Simulation summary

K<sub>3</sub>BrF<sub>2</sub> (space group Immm, orthorhombic) by HSE => computed minimum direct band gap 6.03 eV, computed SOC-corrected band gap 5.96 eV
K<sub>2</sub>SrTa<sub>2</sub>O<sub>7</sub> (space group I4/mmm, tetragonal) by HSE => computed minimum direct band gap 4.10 eV, computed SOC-corrected band gap 3.61 eV, computed smallest same-k valence-to-conduction gap with SOC 4.02 eV; vs measured: optical gap = 3.8 eV (roughly, at an unstated temperature, by diffuse reflectance, on a powder)
ScRhIr<sub>6</sub> (space group Fm-3m, cubic) by r²SCAN => mean Bader atomic volume of scandium 8.4 Å^3, mean Bader atomic volume of rhodium 13.1 Å^3, mean Bader atomic volume of iridium 15.8 Å^3
Sr<sub>3</sub>Cu<sub>2</sub>Ga<sub>9</sub> (space group Immm, orthorhombic) by r²SCAN => g(E<sub>F</sub>) 0.27 per eV per atom
CsDySiS<sub>4</sub> (space group P2<sub>1</sub>2<sub>1</sub>2<sub>1</sub>, orthorhombic) by r2SCAN+rVV10 => effective mass of electrons 1.60 m_0
Ca<sub>2</sub>ZnN (space group Cmcm, orthorhombic) by r²SCAN => (ρλ)_max (worst transport axis) 430 ×10⁻¹⁶ Ω m²
Bi<sub>2</sub>Pd<sub>3</sub>RhO<sub>8</sub> (space group P-1, triclinic) by r²SCAN => mean Bader atomic volume of bismuth 18.0 Å^3, mean Bader atomic volume of palladium 14.3 Å^3, mean Bader atomic volume of rhodium 11.3 Å^3, mean Bader atomic volume of oxygen 10.9 Å^3
Hf<sub>2</sub>Rh<sub>9</sub>Sn (space group P4/mmm, tetragonal) by r²SCAN (remark: metallic, and in good metals electrons carry most of the heat) => Pugh ratio (K/G) 2.10, P-wave velocity V<sub>P</sub> 5.44 km s⁻¹, speed of sound (transverse waves) 2.93 km s⁻¹, Debye-averaged speed of sound 3.27 km s⁻¹, T<sub>Debye</sub> 395 K, minimum lattice thermal conductivity κ<sub>min</sub> 1.0 W m⁻¹ K⁻¹
Sr<sub>2</sub>PtAu<sub>3</sub>Al<sub>4</sub> (space group P-4m2, tetragonal) by r²SCAN => absorptive part of the interband relative permittivity at 3 eV 6.1, absorptive part of the interband relative permittivity at 5 eV 5.3
C<sub>2</sub>H<sub>6</sub>S<sub>2</sub> (space group P2<sub>1</sub>/c, monoclinic) by r2SCAN+rVV10 => volume per atom 11.1 Å3/atom
Sc4Ni2Ru (space group R-3m) by r²SCAN => g(E<sub>F</sub>) 0.53 per eV per atom
orthorhombic CuGeO<sub>3</sub> by r2SCAN+U+rVV10 => 2p-projected electron count per O site in the occupied bands 5.1, barycentre of the filled part of the O 2p band referenced to the valence band edge E<sub>v</sub> -3.29 eV
TlSrScBr<sub>6</sub> (space group P-31c, trigonal) by r2SCAN+rVV10 => Sc-site V<sub>zz</sub> -0.22 ×10²¹ V/m², Sc quadrupolar asymmetry parameter η<sub>Q</sub> 0.00, Sc NQCC (absolute value) 1.19 MHz, highest Sc NQR frequency 0.254 MHz, Br-site V<sub>zz</sub> 11.6 ×10²¹ V/m², Br quadrupolar asymmetry parameter η<sub>Q</sub> 0.75
ZrFe<sub>4</sub>Zn (space group F-43m, cubic) by r²SCAN => absorptive part of the interband relative permittivity at 0.5 eV 72, absorptive part of the interband relative permittivity at 0.75 eV 69, absorptive part of the interband relative permittivity at 1 eV 51, absorptive part of the interband relative permittivity at 1.25 eV 37, absorptive part of the interband relative permittivity at 1.5 eV 30, absorptive part of the interband relative permittivity at 2 eV 21
NaLiSn2Se4 (space group Fmm2) by HSE => computed SOC-corrected band gap 0.00 eV
Ba<sub>3</sub>P<sub>3</sub>I<sub>2</sub> (space group Pnma, orthorhombic) by r2SCAN+rVV10 => intensity reflection coefficient at 450 nm 23 %, intensity reflection coefficient at 550 nm 20 %, intensity reflection coefficient at 633 nm 17 %, intensity reflection coefficient at 650 nm 17 %
HfMn<sub>4</sub>Ga (space group F-43m, cubic) by r²SCAN => size of the spin moment per manganese atom with spin-orbit interaction included 2.72 Bohr magnetons
CaIrAlSi<sub>2</sub> (space group I-4m2, tetragonal) by r²SCAN => elastic constant C<sub>11</sub> 198 GPa, elastic constant C<sub>12</sub> 70.7 GPa, elastic constant C<sub>13</sub> 86.2 GPa, elastic constant C<sub>33</sub> 245 GPa, elastic constant C<sub>44</sub> 83.9 GPa, elastic constant C<sub>66</sub> 56.1 GPa
La4MgZn2Ga (space group R-3m) by r²SCAN => formation energy per atom -0.34 eV per atom
Hf<sub>6</sub>CuIn<sub>2</sub> (space group P-62m, hexagonal) by r²SCAN => formation energy per atom -0.18 eV per atom
ZnMnF<sub>6</sub> (space group P-31c, trigonal) by r2SCAN+U => m<sub>h</sub>* (ab plane) 9.9 m_0, hole effective mass along the c axis 14 m_0
NiRh4Pt4 (space group I4/mmm) by r²SCAN => formation energy per atom -0.04 eV per atom
Ca<sub>3</sub>Sb<sub>2</sub>F (space group Pnma, orthorhombic) by r2SCAN+rVV10 => plasma energy 3.34 eV, v<sub>F</sub>,rms 8.66 ×10⁵ m/s, interconnect figure of merit ρλ 38.9 ×10⁻¹⁶ Ω m², min. plasma freq. 0.14 eV, Drude plasma energy (maximum over directions) 5.77 eV, resistivity–mean free path product along the best axis 13.1 ×10⁻¹⁶ Ω m²
Cs<sub>2</sub>BaSn<sub>2</sub>Se<sub>4</sub> (space group C2/m, monoclinic) by r2SCAN+rVV10 => electron effective mass m<sub>e</sub>* along the b direction 0.16 m_0, m<sub>e</sub>* (⊥ ab) 0.53 m_0, electron m* (∥ a) 2.4 m_0